| Crystal | Space group | Case | observed | Functional | Result |
|---|---|---|---|---|---|
| delta-TaNO | - | -0.75% biaxial strain in the (001) plane | unstrained TaNO (P21/c): band gap 2.37 eV (powder, optical) | HSE06 | calculated electronic band gap 2.66 eV |
| CsRbKSb | F-43m, No. 216 | - | - | r²SCAN | lowest ω_opt(Γ) (< 0 if imaginary) 48.72 cm^-1; isotropic average of the lattice thermal conductivity tensor at room temperature 0.363 W/(m·K); isotopically pure lattice thermal conductivity κ_pure at room temperature, averaged over x, y and z 0.363 W/(m·K) |
| BaMg3C4N8 | R-3m, No. 166 | - | - | revTPSS | CBM effective mass 0.56 mₑ |
| CaAgSi3 | I4mm, No. 107 | - | - | rev-vdW-DF2 | formation energy from the elements -0.16 eV/atom |
| Ni5SbTe2 | I4/mmm | at 2 GPa | - | LDA | density of states N(E) averaged over approximately EF ± 0.2 eV 0.694 states/eV per atom |
| CaGeSeO6 | P312, No. 149 | - | - | GW (G₀W₀@PBE) | calculated Eg (direct) 5.586 eV |
| ordered Sr0.5Ca0.5MoO4 | I-4, No. 82 | - | - | HSE06 | calculated electronic band gap 5.07 eV |
| TiV3 | Fm-3m, No. 225 | - | - | LDA | formation energy from the elements 0.07 eV/atom |